formula  space group  system  theory  computed energy gap [eV]  lab value
InPt$_{2}$Sc$_{3}$  P4/mmm, no. 123  -  r²SCAN+SOC  0.00  -
MgPt$_{3}$  Pm$\bar{3}$m, no. 221  -  HISS+SOC  0.00  -
AlB$_{2}$N$_{3}$  Cmc2$_{1}$, no. 36  at 4 GPa  HSE06 hybrid DFT  5.76  -
AlIn$_{3}$NAs$_{3}$  Pmm2, no. 25  at 2 GPa  r2SCAN meta-GGA  0.00  -
Bi$_{2}$Hf  P4/nmm, no. 129  -  r2SCAN meta-GGA  0.00  -
SnZnMg$_{6}$  Amm2, no. 38  -  r²SCAN+SOC  0.00  -
CuPt-ordered Ga$_{2}$PAs  R3m, no. 160  +1% biaxial strain in the (0001) plane, other dimensions held  TPSSh  1.62  unstrained Ga2PAs (alloy, F-43m): band gap = 2.0 eV (300 K)
Er₃InC  Pm-3m  using the Er₃InO cell parameters  HISS  0.00  -
Al$_{2}$CdZnCl$_{8}$  P1, no. 1  -  DD-r²SCANH  5.60  -
TaSi2C3  P3m1  +1% uniaxial strain along [0001]  HSEsol  0.00  -
GaAl5SbAs5  P3m1  -  GW (G0W0 from HSE06)  1.38  -
Al$_{6}$CuZnBa$_{2}$  R$\bar{3}$m, no. 166  -  HISS  0.00  -